GGA-PBE gives Ti2N (space group R-3m) (remark: doubtful: it includes the strain energy of another functional's geometry) a formation energy of -1.25 eV/atom. When Ti2N (P42/mnm) is measured, the formation enthalpy is -397.4 kJ/mol (handbook value quoted as experimental).
GGA-PBEsol predicts that Pb4HfZr3O12 (space group I4mm) has a formation energy of -2.58 eV/atom.